PBEsol+D3(BJ) run on Hg7S2Te5 (R3m), at 1.5 GPa finished: calculated E_gap = 0.0 eV
PET-OMat-S (machine-learned potential) run on Cr-Co compound CrCo2 (Cmcm, No. 63) finished: volume = 11 Å3/atom
PBEsol run on Y9Al3SO2 (P-3m1), +1.5% uniaxial strain along [0001] finished: N(E) within ~0.4 eV of E_F = 0.603 states/eV per atom, strain energy E_s = 1.606 meV atom⁻¹, σ (uniaxial, tension positive) = 1.474 GPa
r²SCAN run on SrAuO2 (strontium gold oxide) (C2/m, No. 12), -1% [010] uniaxial strain finished: calculated E_g (direct) = 2.018 eV
PET-OMat-S (machine-learned potential) run on Cu2FeAlO4 (copper iron aluminum oxide) (P-3m1, No. 164), biaxial ε_∥ = +1%, (10-10) plane finished: volume = 11 Å3/atom
PET-MAD-S 1.6 (machine-learned potential) run on ordered Ga0.5In0.5S (R-3m, No. 166) finished: C44 = 21.13 GPa, Voigt-Reuss-Hill Poisson ratio ν_VRH = 0.307, polycrystalline longitudinal sound velocity = 4.226 km s⁻¹, polycrystalline transverse sound velocity = 2.229 km s⁻¹, elastic Debye temperature θ_D = 270.3 K
HSE06 run on K2Ti2O5 (potassium titanium oxide) (C2/m, No. 12) finished: calculated E_gap = 5.0 eV
optB88-vdW run on SrZrTi2O7 (strontium zirconium titanium oxide) (C2, No. 5) finished: effective mass of electrons = 2.02 m₀
r²SCAN run on NaLiB2C2 (P-6m2, No. 187), +2% [0001] uniaxial strain finished: strain energy E_s = 2.158 meV atom⁻¹, σ (uniaxial, tension positive) = 4.164 GPa
PBEsol run on SrPb2Te2Se (Immm, No. 71) finished: effective mass of electrons = 0.17 m₀
HSE06 run on Ba3Pb2Nb4O15 (barium lead niobium oxide) (P3m1, No. 156) (remark: doubtful: the result may have an error that comes from the set-up or the analysis) finished: average first-shell bond length around the Pb site = 2.756 angstrom
HSE06+D3 run on C2H8FNOGe (P-1), at 4.5 GPa finished: theoretical density = 2.356 g/cm³, mean nearest-neighbour distance = 1.277 angstrom, average distance from the F site to its 2 nearest neighbors = 2.022 angstrom
WC run on Ca3Cd2Ge4 (calcium cadmium germanide) (C2/m, No. 12) finished: N(E) within ~0.2 eV of E_F = 0.200 states/eV per atom
vdW-DF3-opt2 run on La4CuO7 (C2/m), at 20 GPa finished: N(E) within ~0.4 eV of E_F = 0.057 states/eV per atom
r2SCAN+rVV10 run on C10H4F2O2S (Pnma, No. 62), under 1.5 GPa finished: volume = 10 Å3/atom [lab value: C10H4F2O2S (Pnma) at ambient pressure: volume = 11.22 Å³/atom (120 K, diffraction)]
PBEsol run on PtS (P42/m), +2% biaxial strain in the (100) plane, other dimensions held (remark: doubtful: the gap is so narrow that the bands may be crossed or inverted) finished: calculated E_gap = 0.1 eV [lab value: PtS (tetragonal, B17, P42/mmc): band gap = 0.64 eV (polycrystal, thermal gap, p-type)]
MACE-MPA-0 (machine-learned potential) run on Lu2ZnGe2 (lutetium zinc germanide) (Immm, No. 71), constrained to the Lu2ZnSi2 lattice finished: G_H = 64.09 GPa, Young's modulus (Voigt–Reuss–Hill average) = 162.5 GPa, Voigt-Reuss-Hill Poisson ratio ν_VRH = 0.268, polycrystalline longitudinal sound velocity = 4.539 km s⁻¹, polycrystalline transverse sound velocity = 2.557 km s⁻¹, elastic Debye temperature θ_D = 317.4 K
MGGAC run on HfTaW2O8 (hafnium tantalum tungsten oxide) (C2/m, No. 12), constrained to the HfTaTi2O8 lattice (remark: doubtful: the cells may be in different spin or electronic states, so their differences needn't come from the stated change) finished: N(E) within ~0.4 eV of E_F = 0.678 states/eV per atom
HSE06+D3 run on PF3 (Ama2, No. 40) (remark: doubtful) finished: hole effective mass (harmonic mean over directions) = 4.899 m₀
r²SCAN run on InBi (P4/mmm) (remark: doubtful) finished: mean magnitude of the group velocity on the Fermi surface = 8.820 10⁵ m/s
N12 run on NaCl-type SrO finished: calculated E_g (direct) = 3.470 eV [lab value: smallest direct gap = 5.79 eV (NaCl structure, 2 K, at X)]
HSE06+D3 run on tetradymite-type Bi2Te2Se (R-3m, No. 166), +4.5% [11-20] uniaxial strain finished: cell parameter along the c axis = 30.08 angstrom, theoretical density = 7.562 g/cm³, mean nearest-neighbour distance = 3.038 angstrom, shortest Se nearest-neighbour distance = 3.081 angstrom, largest Se–ligand distance in the first coordination shell = 3.117 angstrom, mean transverse strain ε_trans = -1.486 % [lab value: unstrained Bi2Te2Se (R-3m): a = 4.281, c = 29.922 Å (powder X-ray diffraction); unstrained Bi2Te2Se (kawazulite, R-3m): density = 8.08 g/cm³ (calculated from X-ray cell)]
GW (G0W0 from r2SCAN) run on CuAuAl2Te4 (copper gold aluminum telluride) (I-4, No. 82), under 2 GPa finished: calculated E_g (direct) = 1.875 eV
HSE06 run on Cu2CdGeSe2Te2 (C2, No. 5), biaxial ε_∥ = -1.6%, (010) plane finished: volume = 26 Å3/atom
HSE06 run on rutile SnO2, -0.8% [110] uniaxial strain finished: mean transverse strain ε_trans = 0.111 %
r2SCAN+rVV10+SOC run on Mg3RuPd2InPb2 (Amm2, No. 38) finished: volume = 19 Å3/atom
LMBJ run on AlInSi2Te6 (P312, No. 149) finished: calculated E_g (direct) = 1.170 eV
HSE06+D3 run on C4H10NO5Re (Pca21, No. 29), under 2 GPa finished: calculated E_gap = 5.2 eV
SevenNet-l3i5 (machine-learned potential) run on Nb3CrN4 (niobium chromium nitride) (R-3m, No. 166) finished: E_f = -0.7 eV/atom
r²SCAN run on Ni-Ag-Pd-In compound NiAgPd2In2 (P3m1, No. 156), biaxial ε_∥ = -1%, (11-20) plane finished: N(E) within ~0.2 eV of E_F = 0.415 states/eV per atom, strain energy E_s = 2.219 meV atom⁻¹, average in-plane stress (σ_xx + σ_yy)/2 (tensile > 0) = -2.284 GPa
PET-OMAD-S (machine-learned potential) run on Nb-W-Cu-Al compound NbWCu2Al4 (C2, No. 5) finished: volume = 14 Å3/atom
r²SCAN run on Y-Pd-Ga compound Y4PdGa3 (Imm2, No. 44) finished: volume = 24 Å3/atom